Formula	Space group	System	Functional	Remark	Result	experiment
AlIrRh2	P4/mmm	-	DFT (PBEsol)	-	computed electronic band gap 0.00 eV	-
GaS	-	sheet, on the lattice of GaSe	DFT (PBE)	-	electron affinity 4.74 eV	-
TiNiSi-type CoMnSi	-	-	DFT (PBE)	-	highest spin magnetic moment among all atomic sites 2.920 μ_B	ordered moment 2.2 μB (for Mn, roughly, in the non-collinear state)
MgZn4S5	R3m	-	SevenNet-l3i5 (machine-learned potential)	without LO-TO splitting	maximum zone-center phonon frequency (no LO-TO splitting) 383 cm⁻¹	-
rutile GeO2	-	at 3 GPa	DFT (PBEsol)	-	static k value 13.4	GeO2 (P42/mnm) at ambient pressure: static permittivity 14.5 (single crystal, in the basal plane, infrared reflectance)
Au2CuLiSe2	P-6m2	in the LiAg2CuSe2 lattice	DFT-LDA	doubtful	DOS within ~0.2 eV of E_F 0.164 states/eV per atom	-
O6PbSrTi2	P4/mmm	-	DFT (PBEsol)	-	atomic volume 11.9 Å³ per atom	-
Pd5In	Pmm2	-	DFT-LDA	-	atomic volume 15.1 Å³ per atom	-
AlAs3Ga2	Cm	-	PET-OMat-S (machine-learned potential)	-	lowest zone-centre optic mode frequency (negative when imaginary) 60.38 cm⁻¹	-
HgPbSeTe	P3m1	-	WC	-	formation energy -0.18 eV atom⁻¹	-
MoSi4Zr	P2	ε_[001] = -0.8%, uniaxial	DFT (PBEsol)	-	computed electronic band gap 0.00 eV	-
2H-WSe2	P63/mmc	-2% biaxial strain in the (0001) plane	GFN1-xTB (tight binding)	-	strain energy 9.906 meV atom⁻¹; mean in-plane stress (negative in compression) -4.372 GPa	-
BaO6SrTiZr	P4/nmm	-	r2SCAN meta-GGA	-	formation energy -3.50 eV atom⁻¹	-
NbMoSe3Te	P3m1	-	PBE+D3(BJ)	-	formation energy -0.67 eV atom⁻¹	-
GeO4Ti	Pmn2_1	in the GeSiO4 lattice	DFT (PBE)	-	computed electronic band gap 2.47 eV	-
ordered In0.75Ga0.25P	Pmmm	-	PW91	-	atomic volume 21.7 Å³ per atom	-
LiSbSe2	Cm	-	MACE-MPA-0+D3(BJ) (machine-learned potential)	-	lowest zone-centre optic mode frequency (negative when imaginary) 57.94 cm⁻¹	-
NbSSe	P-6m2	P-6m2 chemical order, 35% hetero-pairs	PBE+D3(BJ)	-	atomic volume 19.2 Å³ per atom	-
LiMnVF6	P42nm	-	DFT (PBEsol)	-	DOS within ~0.4 eV of E_F 0.449 states/eV per atom; DOS spin polarization near E_F 100 %; highest spin magnetic moment among all atomic sites 4.056 μ_B	-
La2ScAlO6	R-3	-0.8% biaxial strain in the (0001) plane	DFT (PBEsol)	-	(0001) out-of-plane strain 0.572 %	-
N2PSbSr6	P4/mmm	in the Ca6N2PSb lattice	DFT (PBEsol)	-	average nearest-neighbor distance 2.560 Å; mean bond length between the Sr site and its 2 nearest neighbours 2.371 Å	-
O6SnTiZn2	R3	-	DFT (PBEsol)	-	CBM effective mass 1.30 m_e	-
Ta2O5	Pmmn	-	DFT (PBEsol)	doubtful: it includes the strain energy of another functional's geometry	total energy with respect to the I4/mmm structure -149.6 meV atom⁻¹	-
CdHgTe2	P4/mmm	-	DFT (PBEsol)	-	atomic volume 27.1 Å³ per atom	-